According to r2SCAN+rVV10, PbZnS₂ in #156 has a volume of 25.7 Å³ per atom.
According to PET-OMat-S (machine-learned potential), PbZnSeTe in #156 has a volume of 34.9 Å³ per atom.
According to PBE+U, V₂MnCoBi₂ in #160 has a volume of 17.8 Å³ per atom.
At the SevenNet-l3i5 (machine-learned potential) level, Zr₂Co₂In in #127 (+1.5% [100] uniaxial strain) shows a volume of 17.4 Å³ per atom.
At the MACE-MPA-0 (machine-learned potential) level, FePI in #31 (+2% [010] uniaxial strain) (remark: doubtful: it relaxed to a cell whose proportions differ from the given one's by over 8%) shows a volume of 19.7 Å³ per atom.
Experiment gives Ti (P63/mmc) a volume of 17.66 Å³/atom (diffraction). At the GGA-PBE level, alpha-Ti in #194 shows a volume of 17.4 Å³ per atom.
At the SevenNet-l3i5 (machine-learned potential) level, HfSi7C8 in P3m1 shows a volume of 11.2 Å³ per atom.
At the optB88-vdW level, CoPdNiSi₆ in #44 shows a volume of 14.5 Å³ per atom.